Computed values

Crystal & Symmetry & System & Theory & Remark & Mean atomic volume [Å3/atom] & measured \\
\hline
zinc-blende aluminum arsenide & - & uniaxially strained by -3% along [111] & r²SCAN+D4 & - & 22.2 & unstrained AlAs (F-43m): volume = 22.67 Å³/atom (diffraction) \\
ScLuTa2O8 & P2 & - & MACE-MPA-0 (machine-learned potential) & - & 12.3 & - \\
monoclinic PdAu$_{4}$Cu$_{3}$Sn$_{4}$ & C2/m & uniaxially strained by -1.2% along [001] & LDA & - & 17.4 & - \\
MnP-type iron arsenide & - & under biaxial strain of -3% in the (001) plane & PET-OMat-S (machine-learned potential) & - & 12.9 & unstrained FeAs (Pnma): volume = 13.81 Å³/atom (diffraction) \\
orthorhombic In$_{2}$AlGaO$_{6}$ & Imm2 & - & MACE-MPA-0 (machine-learned potential) & - & 16.3 & - \\
Nb2ZrTiO8 & Pmm2 & - & GGA-PBEsol & - & 10.4 & - \\
tetragonal PbSnHf$_{2}$O$_{6}$ & P4/mmm & - & GGA-PBEsol & doubtful & 13.8 & - \\
CdMgSSe & Pmm2 & - & GGA-PBEsol & - & 25.3 & - \\
monoclinic W$_{2}$Mo$_{2}$S$_{5}$Se$_{3}$ & Cm & - & PET-MAD-S 1.6+D3(BJ) (machine-learned potential) & - & 19.0 & - \\
rutile-type magnesium hydride & - & under 8 GPa pressure & vdW-DF-C09 & - & 9.0 & MgH2 (P42/mnm) at ambient pressure: volume = 10.27 Å³/atom (diffraction) \\
orthorhombic CaCO$_{3}$ (calcium carbonate) & Ama2 & - & LDA & - & 11.3 & volume = 12.22 Å³/atom (diffraction) \\
cubic Mg$_{4}$TeSe$_{3}$ & P-43m & - & GGA-PBEsol & - & 27.9 & - \\
monoclinic NiPtAg$_{6}$Cu$_{8}$ & Pm & under biaxial strain of -2.4% in the (010) plane & EAM (force field) & - & 13.9 & - \\
rhombohedral Hg$_{4}$ZnTe$_{5}$ & R3m & - & BLYP & - & 37.9 & - \\
rhombohedral Li$_{16}$Ta$_{2}$N$_{8}$O & R-3 & under biaxial strain of +1.5% in the (0001) plane & GGA-PBE & - & 9.9 & - \\
tetragonal LuAgSSe & I4$_{1}$md & - & r²SCAN & - & 22.3 & - \\
rhombohedral BaSrTi$_{2}$O$_{6}$ (BST50) & R3m & - & r²SCAN+D3(BJ)-ATM & - & 12.4 & - \\
tetragonal LuTaO$_{4}$ (lutetium tantalate) & P-4m2 & under 4.5 GPa pressure & GGA-PBEsol & - & 10.6 & LuTaO4 (P2/c) at ambient pressure: volume = 11.92 Å³/atom (diffraction) \\
rock-salt LaP & Fm-3m & +1.2% biaxial strain in the (001) plane & r²SCAN & - & 28.6 & unstrained LaP (Fm-3m): volume = 27.34 Å³/atom (diffraction) \\
monoclinic Lu$_{2}$Si$_{2}$O$_{7}$ (lutetium pyrosilicate) & C2/m & - & PET-MAD-S 1.6 (machine-learned potential) & - & 12.5 & volume = 12.51 Å³/atom (293 K, diffraction) \\
orthorhombic SrPbTi$_{2}$O$_{6}$ & Pmm2 & - & GGA-PBE & - & 13.9 & - \\
trigonal In$_{3}$GaTe$_{2}$Se$_{2}$ & P3m1 & uniaxially strained by +2% along [1-100] & PBE+D3(BJ) & - & 31.1 & - \\
rhombohedral CaSnF$_{4}$ & R-3m & - & GGA-PBEsol & - & 14.7 & - \\
LiLaTi2O6 & I-42m & - & r²SCAN & - & 11.3 & - \\